{"compound": "WSe2", "space_group": "P63/mmc, hexagonal", "system": "at the lattice parameters of WS2", "expt.": "WSe2 (P63/mmc): Young's modulus 258.6 GPa (monolayer)", "method": "r2SCAN+rVV10", "Hill shear modulus [GPa]": 72.14, "polycrystalline Young's modulus (Hill) [GPa]": 178.1, "second-order elastic constant C11 [GPa]": 293.6, "second-order elastic constant C12 [GPa]": 66.53, "second-order elastic constant C13 [GPa]": 46.16}
{"compound": "C3GeSi6", "space_group": "R3m", "method": "GFN1-xTB (tight binding)", "Hill shear modulus [GPa]": 60.81, "polycrystalline Young's modulus (Hill) [GPa]": 155.7, "second-order elastic constant C11 [GPa]": 188.4, "second-order elastic constant C12 [GPa]": 62.63, "second-order elastic constant C13 [GPa]": 76.67, "second-order elastic constant C33 [GPa]": 274.9}
{"compound": "Cu2S", "space_group": "Cmcm, orthorhombic", "expt.": "Cu2S (α, Aem2): Debye temperature 300 K", "method": "r2SCAN+rVV10", "Hill shear modulus [GPa]": 24.47, "polycrystalline Young's modulus (Hill) [GPa]": 64.93, "Poisson's ratio from the Hill-averaged bulk and shear moduli": 0.327, "longitudinal acoustic velocity (polycrystalline average) [km s⁻¹]": 4.128, "transverse elastic wave velocity in the polycrystal [km s⁻¹]": 2.095, "θ_D from elastic constants [K]": 278.6}
{"compound": "LuYAl2O6", "space_group": "P-3m1, trigonal", "method": "PBEsol", "remark": "doubtful", "Hill shear modulus [GPa]": 92.61, "polycrystalline Young's modulus (Hill) [GPa]": 239.2, "second-order elastic constant C11 [GPa]": 281.9, "second-order elastic constant C12 [GPa]": 128.6, "second-order elastic constant C13 [GPa]": 153.4, "second-order elastic constant C33 [GPa]": 290.5}
{"compound": "Mg2PtZn", "space_group": "P4/mmm, tetragonal", "method": "SevenNet-l3i5 (machine-learned potential)", "remark": "doubtful: it relaxed to a cell whose proportions differ from the given one's by over 8%", "Hill shear modulus [GPa]": 13.80, "polycrystalline Young's modulus (Hill) [GPa]": 39.28, "second-order elastic constant C11 [GPa]": 100.4, "second-order elastic constant C12 [GPa]": 98.08, "second-order elastic constant C13 [GPa]": 79.39, "second-order elastic constant C33 [GPa]": 81.71}
{"compound": "PdPtNi2", "space_group": "P4mm, tetragonal", "method": "EAM (force field)", "Hill shear modulus [GPa]": 57.60, "polycrystalline Young's modulus (Hill) [GPa]": 156.9, "second-order elastic constant C11 [GPa]": 286.6, "second-order elastic constant C12 [GPa]": 131.9, "second-order elastic constant C13 [GPa]": 169.1, "second-order elastic constant C33 [GPa]": 206.2}
{"compound": "ordered AlP0.25As0.75", "space_group": "Pmm2, orthorhombic", "method": "r²SCAN", "Hill shear modulus [GPa]": 46.93, "polycrystalline Young's modulus (Hill) [GPa]": 117.8, "Poisson's ratio from the Hill-averaged bulk and shear moduli": 0.255, "Vickers hardness predicted by an empirical model [GPa]": 7.087, "longitudinal acoustic velocity (polycrystalline average) [km s⁻¹]": 6.483}
{"compound": "Pd5Ni3", "space_group": "Cmm2", "method": "EAM (force field)", "Hill shear modulus [GPa]": 47.30, "polycrystalline Young's modulus (Hill) [GPa]": 129.9, "Poisson's ratio from the Hill-averaged bulk and shear moduli": 0.373, "longitudinal acoustic velocity (polycrystalline average) [km s⁻¹]": 4.649, "transverse elastic wave velocity in the polycrystal [km s⁻¹]": 2.093, "θ_D from elastic constants [K]": 294.3}
{"compound": "ordered Hg0.5Zn0.5Se", "space_group": "P63mc, hexagonal", "method": "PBEsol", "Hill shear modulus [GPa]": 18.95, "polycrystalline Young's modulus (Hill) [GPa]": 51.08, "second-order elastic constant C11 [GPa]": 77.83, "second-order elastic constant C12 [GPa]": 43.96, "second-order elastic constant C13 [GPa]": 39.13, "second-order elastic constant C33 [GPa]": 105.7}
{"compound": "Li2TaSbO6", "space_group": "R-3", "method": "MACE-MPA-0 (machine-learned potential)", "Hill shear modulus [GPa]": 95.69, "polycrystalline Young's modulus (Hill) [GPa]": 232.7, "second-order elastic constant C11 [GPa]": 255.3, "second-order elastic constant C12 [GPa]": 56.61, "second-order elastic constant C13 [GPa]": 89.43, "second-order elastic constant C33 [GPa]": 247.2}
{"compound": "TaNbCr3Mn", "space_group": "R3m", "method": "MACE-MPA-0 (machine-learned potential)", "Hill shear modulus [GPa]": 64.59, "polycrystalline Young's modulus (Hill) [GPa]": 176.3, "second-order elastic constant C11 [GPa]": 315.9, "second-order elastic constant C12 [GPa]": 175.1, "second-order elastic constant C13 [GPa]": 165.5, "second-order elastic constant C33 [GPa]": 306.4}
{"compound": "Ta6CP5", "space_group": "P2/m, monoclinic", "method": "SevenNet-l3i5 (machine-learned potential)", "Hill shear modulus [GPa]": 52.51, "polycrystalline Young's modulus (Hill) [GPa]": 142.1}
{"compound": "Ba2BiVO6", "space_group": "P4/mmm, tetragonal", "method": "PET-OMat-S (machine-learned potential)", "Hill shear modulus [GPa]": 69.52, "polycrystalline Young's modulus (Hill) [GPa]": 172.9, "second-order elastic constant C11 [GPa]": 227.6, "second-order elastic constant C12 [GPa]": 63.67, "second-order elastic constant C13 [GPa]": 51.75, "second-order elastic constant C33 [GPa]": 223.9}
{"compound": "B2 YRh", "space_group": "Pm-3m", "method": "PBE", "Hill shear modulus [GPa]": 35.25, "polycrystalline Young's modulus (Hill) [GPa]": 95.49, "second-order elastic constant C11 [GPa]": 154.3, "second-order elastic constant C12 [GPa]": 87.04, "second-order elastic constant C44 [GPa]": 36.37, "Poisson's ratio from the Hill-averaged bulk and shear moduli": 0.355}
{"compound": "SnSi5C4Ge2", "space_group": "Cm, monoclinic", "method": "SevenNet-l3i5 (machine-learned potential)", "Hill shear modulus [GPa]": 54.30, "polycrystalline Young's modulus (Hill) [GPa]": 139.2, "Poisson's ratio from the Hill-averaged bulk and shear moduli": 0.282, "Vickers hardness predicted by an empirical model [GPa]": 8.199, "longitudinal acoustic velocity (polycrystalline average) [km s⁻¹]": 6.450, "transverse elastic wave velocity in the polycrystal [km s⁻¹]": 3.555}
{"compound": "GaSb", "system": "at the lattice parameters of AlSb", "expt.": "unstrained GaSb (F-43m): shear modulus 34.2 GPa (isotropic average of measured elastic constants), Young's modulus 85 GPa (polycrystal, 298 K), C11 88.4 GPa (at 298 K, from ultrasonic wave velocities), C44 43.24 GPa (single crystal, 293 K, ultrasonic); unstrained GaSb (cubic, F-43m): C12 40.4 GPa (298 K); unstrained GaSb (sphalerite, F-43m): Poisson's ratio 0.3", "method": "PBE", "Hill shear modulus [GPa]": 28.36, "polycrystalline Young's modulus (Hill) [GPa]": 70.30, "second-order elastic constant C11 [GPa]": 71.99, "second-order elastic constant C12 [GPa]": 31.47, "second-order elastic constant C44 [GPa]": 35.53, "Poisson's ratio from the Hill-averaged bulk and shear moduli": 0.239}